Calculated properties

2H-CuScO2 (P63/mmc), temperature: 300 / Boltzmann equation in r²SCAN / average κ_L at 300 K (BTE, r2SCAN) 24.72 W m-1 K-1 / lowest principal lattice thermal conductivity at 300 K from the phonon Boltzmann equation with r2SCAN force constants 20.37 W m-1 K-1 / κ_L,max/κ_L,min at 300 K (r2SCAN, BTE) 1.64 / r2SCAN BTE mode-averaged phonon linewidth normalized by frequency at 300 K 1.39 % / off-diagonal share of the lattice thermal conductivity at 300 K from r2SCAN Boltzmann transport 0.90 %
Te7S2 (C2, no. 5), temperature: 300 / Boltzmann equation in r²SCAN+rVV10 / average κ_L at 300 K (BTE, r2SCAN) 1.10 W m-1 K-1 / lowest principal lattice thermal conductivity at 300 K from the phonon Boltzmann equation with r2SCAN force constants 0.82 W m-1 K-1 / κ_L,max/κ_L,min at 300 K (r2SCAN, BTE) 1.80 / r2SCAN BTE mode-averaged phonon linewidth normalized by frequency at 300 K 2.47 % / off-diagonal share of the lattice thermal conductivity at 300 K from r2SCAN Boltzmann transport 7.59 %
tetragonal GeO2, temperature: 300, grain: 20 / Boltzmann equation in r²SCAN / average κ_L at 300 K (BTE, r2SCAN) 46.74 W m-1 K-1 / lowest principal lattice thermal conductivity at 300 K from the phonon Boltzmann equation with r2SCAN force constants 38.99 W m-1 K-1 / κ_L,max/κ_L,min at 300 K (r2SCAN, BTE) 1.60 / r2SCAN BTE mode-averaged phonon linewidth normalized by frequency at 300 K 0.86 % / off-diagonal share of the lattice thermal conductivity at 300 K from r2SCAN Boltzmann transport 0.56 % / average lattice thermal conductivity at 300 K for a grain size of 20 nm (r2SCAN) 14.4 W m-1 K-1 [experiment: GeO2 (P42/mnm): thermal conductivity = 52.9 W/(m K) (film, 1100 nm, along c, 300 K, time-domain thermoreflectance)]
Mg2CdCl6 (P-31m, no. 162), temperature: 300 / Boltzmann equation in r²SCAN+rVV10 / average κ_L at 300 K (BTE, r2SCAN) 2.55 W m-1 K-1 / lowest directional κ_L at 300 K (r2SCAN+vdW) 0.85 W m-1 K-1 / κ_L,max/κ_L,min at 300 K (r2SCAN, BTE) 3.98 / mean relative phonon linewidth at 300 K (dispersion-corrected r2SCAN) 3.1 % / off-diagonal share of the lattice thermal conductivity at 300 K from r2SCAN Boltzmann transport 7.86 %
TiGeO4 (Cmmm, no. 65), temperature: 300, grain: 20 / Boltzmann equation in r²SCAN / average κ_L at 300 K (BTE, r2SCAN) 19.69 W m-1 K-1 / lowest principal lattice thermal conductivity at 300 K from the phonon Boltzmann equation with r2SCAN force constants 13.24 W m-1 K-1 / κ_L,max/κ_L,min at 300 K (r2SCAN, BTE) 2.23 / r2SCAN BTE mode-averaged phonon linewidth normalized by frequency at 300 K 2.31 % / off-diagonal share of the lattice thermal conductivity at 300 K from r2SCAN Boltzmann transport 2.42 % / average lattice thermal conductivity at 300 K for a grain size of 20 nm (r2SCAN) 8.7 W m-1 K-1
BeB2O4 (R-3, no. 148), temperature: 300, grain: 1000 / Boltzmann equation in r²SCAN / average κ_L at 300 K (BTE, r2SCAN) 97.06 W m-1 K-1 / lowest principal lattice thermal conductivity at 300 K from the phonon Boltzmann equation with r2SCAN force constants 80.95 W m-1 K-1 / κ_L,max/κ_L,min at 300 K (r2SCAN, BTE) 1.60 / r2SCAN BTE mode-averaged phonon linewidth normalized by frequency at 300 K 0.22 % / off-diagonal share of the lattice thermal conductivity at 300 K from r2SCAN Boltzmann transport 1.14 % / average lattice thermal conductivity at 300 K for a grain size of 1000 nm (BTE, r2SCAN) 70.72 W m-1 K-1
Cu2HgSiTe4 (I-4, no. 82), temperature: 300 / Boltzmann equation in r²SCAN / average κ_L at 300 K (BTE, r2SCAN) 1.80 W m-1 K-1 / lowest principal lattice thermal conductivity at 300 K from the phonon Boltzmann equation with r2SCAN force constants 1.62 W m-1 K-1 / κ_L,max/κ_L,min at 300 K (r2SCAN, BTE) 1.16 / r2SCAN BTE mode-averaged phonon linewidth normalized by frequency at 300 K 2.74 % / off-diagonal share of the lattice thermal conductivity at 300 K from r2SCAN Boltzmann transport 4.02 %
ScSbTe3 (C2/c, no. 15), temperature: 300 / Boltzmann equation in r²SCAN+rVV10 / average κ_L at 300 K (BTE, r2SCAN) 1.34 W m-1 K-1 / lowest principal lattice thermal conductivity at 300 K from the phonon Boltzmann equation with r2SCAN force constants 0.99 W m-1 K-1 / κ_L,max/κ_L,min at 300 K (r2SCAN, BTE) 1.58 / r2SCAN BTE mode-averaged phonon linewidth normalized by frequency at 300 K 1.93 % / off-diagonal share of the lattice thermal conductivity at 300 K from r2SCAN Boltzmann transport 8.44 %
Mo2O3(PO4)2 (Fmm2, no. 42), temperature: 300 / Boltzmann equation in r²SCAN / average κ_L at 300 K (BTE, r2SCAN) 1.85 W m-1 K-1 / lowest principal lattice thermal conductivity at 300 K from the phonon Boltzmann equation with r2SCAN force constants 1.29 W m-1 K-1 / κ_L,max/κ_L,min at 300 K (r2SCAN, BTE) 2.19 / r2SCAN BTE mode-averaged phonon linewidth normalized by frequency at 300 K 5.68 % / off-diagonal share of the lattice thermal conductivity at 300 K from r2SCAN Boltzmann transport 29.41 %
AlAsO4 (I41md, no. 109), temperature: 300, grain: 20 / Boltzmann equation in r²SCAN / average κ_L at 300 K (BTE, r2SCAN) 27.80 W m-1 K-1 / lowest principal lattice thermal conductivity at 300 K from the phonon Boltzmann equation with r2SCAN force constants 26.24 W m-1 K-1 / κ_L,max/κ_L,min at 300 K (r2SCAN, BTE) 1.18 / r2SCAN BTE mode-averaged phonon linewidth normalized by frequency at 300 K 0.80 % / off-diagonal share of the lattice thermal conductivity at 300 K from r2SCAN Boltzmann transport 2.00 % / average lattice thermal conductivity at 300 K for a grain size of 20 nm (r2SCAN) 8.1 W m-1 K-1
Ag2ZnGeTe4 (I-4, no. 82), temperature: 300 / Boltzmann equation in r²SCAN+rVV10 / average κ_L at 300 K (BTE, r2SCAN) 1.24 W m-1 K-1 / lowest principal lattice thermal conductivity at 300 K from the phonon Boltzmann equation with r2SCAN force constants 1.19 W m-1 K-1 / κ_L,max/κ_L,min at 300 K (r2SCAN, BTE) 1.06 / r2SCAN BTE mode-averaged phonon linewidth normalized by frequency at 300 K 4.02 % / off-diagonal share of the lattice thermal conductivity at 300 K from r2SCAN Boltzmann transport 7.28 %
PbTe2 (Pa-3), temperature: 300 / Boltzmann equation in r²SCAN / average κ_L at 300 K (BTE, r2SCAN) 0.41 W m-1 K-1 / lowest principal lattice thermal conductivity at 300 K from the phonon Boltzmann equation with r2SCAN force constants 0.41 W m-1 K-1 / κ_L,max/κ_L,min at 300 K (r2SCAN, BTE) 1.00 / mean relative phonon linewidth at 300 K (r2SCAN) 7.2 %
HfSe2S (P21/m, no. 11), temperature: 300 / Boltzmann equation in r²SCAN+rVV10 / average κ_L at 300 K (BTE, r2SCAN) 2.01 W m-1 K-1 / mean relative phonon linewidth at 300 K (dispersion-corrected r2SCAN) 5.8 % / off-diagonal share of the lattice thermal conductivity at 300 K from r2SCAN Boltzmann transport 6.97 %
Tl3AsSe3 (P213, no. 198), temperature: 300 / Boltzmann equation in r²SCAN+rVV10 / average κ_L at 300 K (BTE, r2SCAN) 0.30 W m-1 K-1 / lowest principal lattice thermal conductivity at 300 K from the phonon Boltzmann equation with r2SCAN force constants 0.30 W m-1 K-1 / κ_L,max/κ_L,min at 300 K (r2SCAN, BTE) 1.00 / mean relative phonon linewidth at 300 K (dispersion-corrected r2SCAN) 6.9 % / off-diagonal share of the phonon thermal conductivity at 300 K (r2SCAN including dispersion interactions) 49 % [experiment: Tl3AsSe3 (R3m): thermal conductivity = 0.35 W/(m K) (295 K)]
KIn2PTe2 (P-4m2), temperature: 300 / Boltzmann equation in r²SCAN+rVV10 / average κ_L at 300 K (BTE, r2SCAN) 2.16 W m-1 K-1 / lowest directional κ_L at 300 K (r2SCAN+vdW) 1.08 W m-1 K-1 / lattice thermal conductivity anisotropy κ_max/κ_min at 300 K (dispersion-corrected r2SCAN) 2.5 / mean relative phonon linewidth at 300 K (dispersion-corrected r2SCAN) 1.9 % / off-diagonal share of the lattice thermal conductivity at 300 K from r2SCAN Boltzmann transport 3.70 %
HgAs2 (P41212, no. 92), temperature: 300 / Boltzmann equation in r²SCAN / average κ_L at 300 K (BTE, r2SCAN) 0.56 W m-1 K-1 / lowest principal lattice thermal conductivity at 300 K from the phonon Boltzmann equation with r2SCAN force constants 0.53 W m-1 K-1 / κ_L,max/κ_L,min at 300 K (r2SCAN, BTE) 1.18 / r2SCAN BTE mode-averaged phonon linewidth normalized by frequency at 300 K 4.62 % / off-diagonal share of the lattice thermal conductivity at 300 K from r2SCAN Boltzmann transport 17.49 %